rocksalt silver(I) chloride, under biaxial strain of +1% in the (001) plane / PBEsol+D3(BJ) / V/N: 19.9 Å3/atom; vs experimental value: unstrained AgCl (Fm-3m): volume 21.33 Å³/atom (diffraction)
ordered SrHf₀.₅Zr₀.₅O₃ (P2₁/c), under biaxial strain of +0.8% in the (001) plane / DFT-r2SCAN / V/N: 13.9 Å3/atom
ordered GaP₀.₄As₀.₆ (R3m), under uniaxial strain of +1.5% in the [11-20] direction / PET-OMAD-S+D3(BJ) (machine-learned potential) / V/N: 21.1 Å3/atom
cobalt (Fm-3m) / DFT (LDA) / V/N: 10.0 Å3/atom; vs experimental value: volume 11.13 Å³/atom (291 K, diffraction)
ordered GaP₀.₂₅As₀.₅Sb₀.₂₅ (Amm2) / PBEsol+D3(BJ) / V/N: 23.3 Å3/atom
Ga₂MgH₈ (P-3m1) / DFT (LDA) / V/N: 11.6 Å3/atom
fluorite-type In₂Au / r²SCAN+D3(BJ) / V/N: 23.2 Å3/atom; vs experimental value: volume 22.91 Å³/atom (diffraction)
stannite-type copper zinc tin sulfide / DFT (LDA) / V/N: 19.2 Å3/atom; vs experimental value: Cu2ZnSnS4 (I-4): volume 20.02 Å³/atom (293 K, diffraction)
aluminium tantalate (Cmmm) / DFT-r2SCAN / V/N: 10.3 Å3/atom; vs experimental value: AlTaO4 (C2/m): volume 11.73 Å³/atom (diffraction)
Ti₅C₂N₃ (R-3m), under biaxial strain of -1% in the (0001) plane / GFN1-xTB (tight binding) / V/N: 9.4 Å3/atom
zincblende boron phosphide (F-43m) / DFT-PBEsol / V/N: 11.6 Å3/atom; vs experimental value: volume 11.77 Å³/atom (diffraction)
ordered InP₀.₅As₀.₂₅Sb₀.₂₅ (R3m) / MACE-MPA-0 (machine-learned potential) / V/N: 29.6 Å3/atom
sinoite (disilicon dinitride oxide), under biaxial strain of -1% in the (010) plane / PET-OMat-S (machine-learned potential) / V/N: 12.0 Å3/atom; vs experimental value: unstrained Si2N2O (Cmc21): volume 11.70 Å³/atom (diffraction)
infinite-layer CoCaO₂ (P4/mmm) / PW91 / V/N: 11.6 Å3/atom
L12 In₃Y / vdW-DF-cx / V/N: 24.1 Å3/atom; vs experimental value: volume 24.33 Å³/atom (diffraction)
Nb₂TaCN₂ (P-6m2), under biaxial strain of +3% in the (0001) plane / DFT-PBEsol / V/N: 11.4 Å3/atom
AgSiF₆ (P-1) / PET-MAD-S 1.6 (machine-learned potential) / V/N: 12.2 Å3/atom
Sn₄GeSi₇ (Pm) / GFN1-xTB (tight binding) / V/N: 25.2 Å3/atom
tin(IV) sulfide (I-42d) / r²SCAN+D3(BJ) / V/N: 27.1 Å3/atom
NiCo₂ (Cm), under uniaxial strain of +2% in the [001] direction / DFT-PBEsol / V/N: 10.4 Å3/atom
Ba2ZrSnO6 (P4/mmm), +1% biaxial strain in the (001) plane / PET-OMat-S+D3(BJ) (machine-learned potential) / V/N: 14.9 Å3/atom
NiSb2 (Pnnm) / PET-OMat-S (machine-learned potential) / V/N: 21.5 Å3/atom; vs experimental value: volume 20.95 Å³/atom (diffraction)
TiGeSi₂O₈ (P3m1) / MACE-MPA-0 (machine-learned potential) / V/N: 19.9 Å3/atom
nickel niobate (P4₂/mnm) / SevenNet-l3i5 (machine-learned potential) / V/N: 11.8 Å3/atom; vs experimental value: NiNb2O6 (Pbcn): volume 11.16 Å³/atom (diffraction)